revPBE run on rock salt YN finished: heat of formation = -1.6 eV atom⁻¹ [lab value: formation enthalpy -299.2 kJ/mol (cubic, 298 K)]
revPBE+D3 run on monoclinic GaTe in C2/m (remark: the highest of several in any direction) finished: LO(Γ) frequency = 274 cm-1
HSE06+D3 run on Bi2Fe4O9 in Pbam (remark: D3 may have made this false; in its own antiferromagnetic order) finished: net magnetization = 0.0 Bohr magnetons per atom
rev-vdW-DF2 run on TiAl3-type TaPd₃ finished: cell volume per atom = 15 A^3/atom [lab value: volume 15.01 Å³/atom (diffraction)]
hybrid DFT (HSE06) run on Er₂CdS₄ spinel (remark: 4f levels left out) finished: computed lowest direct bandgap = 2.11 eV [lab value: band gap 1.8 eV (spinel)]
BLYP run on orthorhombic CsPbBr₃ in Pnma finished: static εr = 76 [lab value: static permittivity 20.5 (MHz dielectric measurement)]
DFT-PBE run on cubic Laves phase NbCo₂ finished: net magnetization = 0.1 Bohr magnetons per atom
r²SCAN+D4 run on rock salt KBr in Fm-3m finished: TO phonon frequency at Γ = 119 cm-1 [lab value: zone-centre TO phonon 113 cm⁻¹ (infrared reflectivity oscillator fit)]